Computed values

Compound & Space group & Case & Theory & Remark & Computed band gap [eV] & experimental value \\
\hline
Bi$_8$Te$_9$ & #166 & biaxially strained by -2% in the (0001) plane & r2SCAN+rVV10 & doubtful: the gap is so narrow that the bands may be crossed or inverted & 0.1 & - \\
SbAl3N4 & P-43m & - & HSE06 & - & 0.0 & - \\
Mg$_2$Zn$_2$Se$_3$Te & #8 & - & HSE06@PBE & - & 2.2 & - \\
Ba$_2$LaSbS$_6$ & #225 & - & PBE & - & 0.4 & - \\
GaAlNAs & #156 & (0001) biaxial strain, ε$_∥$ = +1.6%, ε$_⊥$ = 0 & PBEsol & - & 0.0 & - \\
Pb$_4$SnS$_4$Te & #160 & +4.5% [010] uniaxial strain, lateral dimensions fixed & HSE03 & - & 0.4 & - \\
rock-salt ScS & Fm-3m & +1% biaxial strain in the (001) plane & r²SCAN & - & 0.0 & unstrained ScS (Fm-3m): band gap 0 eV (a metal, no gap) \\
Li$_8$HfO$_6$ & #148 & (0001) biaxial strain, ε$_∥$ = +3.6%, ε$_⊥$ = 0 & HSE06@PBE & - & 6.7 & - \\
ideal β-cristobalite GeO2 & Fd-3m & - & HSE06 & - & 4.8 & GeO2 (rutile, P42/mnm): band gap 4.68 eV \\
LaTiAl4 & P6/mmm & +1.5% uniaxial strain along [11-20] & PBEsol & - & 0.0 & - \\
ZrTiO4 & P-4m2 & - & HSE06 & - & 3.9 & ZrTiO4 (alloy, Pbcn): band gap 3.65 eV (diffuse reflectance at room temperature) \\
WZ aluminum arsenide & - & - & PBE+D4 & - & 1.7 & AlAs (F-43m): band gap 2.17 eV (300 K, indirect) \\
SiGe & #156 & - & HSE06@PBE & - & 0.8 & Si0.5Ge0.5 (alloy, amorphous): optical gap 1.45 eV (film, hydrogenated a-Si,Ge:H, about 50 at.% Ge, glow discharge, Tauc plot) \\
Zr$_5$CrN$_6$ & #47 & - & PBEsol & - & 0.0 & - \\
InGaPAs & #156 & - & WC & - & 0.2 & - \\
Ca$_2$H$_3$PO$_6$ & #189 & ε_[0001] = +1.2%, uniaxial & GLLB-SC & - & 4.3 & - \\
Ge2BiSbTeSe4 & Cm & -3.6% biaxial strain in the (100) plane & PBEsol & - & 0.0 & - \\
magnesium oxide & #194 & - & GLLB-SC & - & 6.4 & MgO (Fm-3m): band gap 7.8 eV \\
molybdenum ditelluride & - & nanosheet & MS2 & - & 1.2 & - \\
Hf3Zr3Si2O16 & C2 & - & PBEsol & - & 4.1 & - \\
W2ZrS3Se3 & - & sheet & PBE & - & 0.4 & - \\
Zn$_2$SiGeP$_4$ & #7 & biaxially strained by +2.4% in the (010) plane & PBEsol & - & 0.8 & - \\
Sc$_2$InAlO$_6$ & #146 & biaxially strained by +2% in the (0001) plane & PBEsol & - & 3.5 & - \\
MnFe4Co3 & Pm & - & r²SCAN & - & 0.0 & - \\
Hf$_3$SnO$_8$ & #215 & - & PBE0 & - & 6.5 & - \\
TiMoSTe$_3$ & #156 & ε_[0001] = -2.25%, uniaxial & rev-vdW-DF2 & - & 0.0 & - \\
HfSiP2I2 & Pm & at 0.5 GPa & r2SCAN+D3(BJ) & doubtful: the gap is so narrow that the bands may be crossed or inverted & 0.1 & - \\
marcasite FeS2 & Pnnm & -1.5% biaxial strain in the (001) plane & HSE06 & - & 2.2 & - \\
Zr$_3$Ge$_3$N$_8$ & #146 & (0001) biaxial strain, ε$_∥$ = +2.4%, ε$_⊥$ = 0 & PBE & - & 0.9 & - \\
ReSTe & #160 & biaxially strained by +2% in the (0001) plane & rev-vdW-DF2 & - & 0.0 & - \\
wurtzite MgTe & P63mc & -3% biaxial strain in the (0001) plane & PBEsol & - & 2.3 & unstrained MgTe (β, wurtzite, P63mc): band gap 3.49 eV (direct) \\
YAgSTe & Pmm2 & - & GW (G0W0@PBE) & - & 0.9 & - \\